Calculated properties

* body-centered cubic strontium: PET-OMAD-S (machine-learned potential) V/N 51.1 Å^3/atom; vs expt.: Sr (Fm-3m): volume = 56.32 Å³/atom (diffraction)
* AuCu5Sn6 (C2/m), under uniaxial strain of +1.5% in the [100] direction: DFT-PBE calculated VBM–CBM gap 0.00 eV
* CeCu2Ge2 (I4/mmm): DFT-r2SCAN (remark: doubtful) average DOS within approximately ±0.2 eV of the Fermi level 0.977 states/eV per atom, spin polarisation in the vicinity of the Fermi level 74.30 %
* Ta3Ag (P2/m), on the lattice of Mo3Ag: DFT-r2SCAN mean nearest-neighbour distance 2.657 Å, d_avg (Ta site to first-shell neighbours) 2.907 Å
* SnGe5Si2 (R3m), -1.5% biaxial strain in the (0001) plane: DFT-PBE cell length a 4.032 Å, unit-cell parameter c 40.55 Å, volumetric mass density 4.696 g/cm3, mean nearest-neighbour distance 2.468 Å, d_min(Sn–first shell) 2.571 Å, maximum distance from Sn to its first-shell neighbors 2.616 Å
* Ta2Ag (P-3m1): DFT-PBE compression modulus 162 GPa
* PbSc2B2O7 (R32): DFT-HSE06 calculated direct gap Eg,dir 5.646 eV
* AlN (Fm-3m), at 3 GPa: DFT-HSE06 calculated direct gap Eg,dir 7.088 eV; vs expt.: AlN (F-43m): smallest direct gap = 5.93 eV (film, spectroscopic ellipsometry)